Hg2Zn3Se4Te (Cm), aluminum substitutional on mercury (Al_Hg) (site 2 of 2), 1 out of 6 / r²SCAN / cell parameter a: 7.255 Å / b-axis length: 4.184 Å / cell parameter along the c axis: 17.52 Å / average distance from the impurity site to the 4 nearest atoms: 2.412 Å / per-atom volume change ΔV/V0: -0.775 %
ZrSn3S4Se4 (C2/m), antimony substitutional on sulfur (Sb_S) (next to 3 Sn), 1 out of 8 / r²SCAN / cell parameter a: 13.08 Å / b-axis length: 7.658 Å / cell parameter along the c axis: 7.951 Å / average distance from the impurity site to the 3 nearest atoms: 2.555 Å / per-atom volume change ΔV/V0: 6.963 %
MgLa2HfO6 (P2_1/c), nitrogen substitutional on oxygen (N_O) (site 3 of 3), 8.33% N doping / HSE06 / cell parameter a: 5.650 Å / b-axis length: 5.761 Å / cell parameter along the c axis: 9.905 Å / average distance from the impurity site to the 4 nearest atoms: 2.340 Å / per-atom volume change ΔV/V0: 1.186 %
Mg2Tl (P31m) / r²SCAN / cell parameter a: 8.125 Å / cell parameter along the c axis: 3.631 Å
Sr5Al5Sn (P-6m2), Hg substituting for Al (3-fold site), 1 in 20 / r²SCAN / cell parameter a: 5.840 Å / cell parameter along the c axis: 10.78 Å / average distance from the impurity site to the 3 nearest atoms: 2.788 Å / per-atom volume change ΔV/V0: 0.186 %
HfZr2N3 (P-6m2) / r²SCAN / cell parameter a: 3.172 Å / cell parameter along the c axis: 16.40 Å
Pb2SnS2Se (P-3m1) / r²SCAN / cell parameter a: 4.235 Å / cell parameter along the c axis: 10.38 Å
TiV2 (I4/mmm) / r²SCAN / cell parameter a: 3.073 Å / cell parameter along the c axis: 9.278 Å / volumetric mass density: 5.677 g/cm^3 / mean NN distance: 2.581 Å / shortest interatomic distance: 2.489 Å
ilmenite lithium metaniobate / GGA-PBEsol / cell parameter a: 5.193 Å / cell parameter along the c axis: 14.16 Å; vs lab value: a = 5.212, c = 14.356 Å (powder, Powder X-ray Rietveld refinement)
ordered CdSe0.5Te0.5 (P3m1), magnesium substitutional on cadmium (Mg_Cd) (next to 1 Se and 3 Te), 1 out of 16 / r²SCAN / cell parameter a: 4.485 Å / cell parameter along the c axis: 14.63 Å / average distance from the impurity site to the 4 nearest atoms: 2.715 Å / per-atom volume change ΔV/V0: -0.361 %
MnFe3 (P4/mmm), chromium substitutional on manganese (Cr_Mn), 12.5% Cr doping / GGA-PBEsol (remark: doubtful) / cell parameter a: 2.772 Å / cell parameter along the c axis: 5.616 Å / average distance from the impurity site to the 8 nearest atoms: 2.407 Å / per-atom volume change ΔV/V0: 0.323 %
chalcopyrite zinc silicon diphosphide (I-42d), ruthenium substitutional on silicon (Ru_Si), 1 out of 10 / r²SCAN / cell parameter a: 5.372 Å / cell parameter along the c axis: 10.49 Å / average distance from the impurity site to the 4 nearest atoms: 2.253 Å / per-atom volume change ΔV/V0: 0.062 %